Benchmark for C6H18N4O7S2 (P-1)

Volume
- calculated, r2SCAN+rVV10: 8.5 Å³/atom
- lab: 8.77 Å³/atom (diffraction)